Q: What does HSE06+D3 give for CoGa2O4 (Imma)?
A: The spin moment per Co atom is 2.59 Bohr magnetons.

Task: estimate the r²SCAN result for L10 PtFe.
Answer: longitudinal sound velocity 4.74 km s⁻¹, vT 2.43 km s⁻¹ and TD 334 K
Experiment gives PtFe (L1_0, P4/mmm) a Debye temperature of 340 K (correlated Debye model).

Q: What does MS2 give for Mg7Si4O14(OH)2 (C2)?
A: The volume per atom is 9.3 Å³/atom.
Experiment gives Mg7Si4O14(OH)2 (Pmma) a volume of 9.28 Å³/atom (diffraction).

Q: What does r²SCAN+D4 give for In₂Au (Fm3̄m)?
A: The polycrystalline shear modulus G is 22.8 GPa, the tensile modulus (isotropic) is 61.9 GPa, the aggregate Poisson's ratio is 0.357, the C11 is 97.9 GPa, the C12 is 59.7 GPa and the C13 is 59.7 GPa.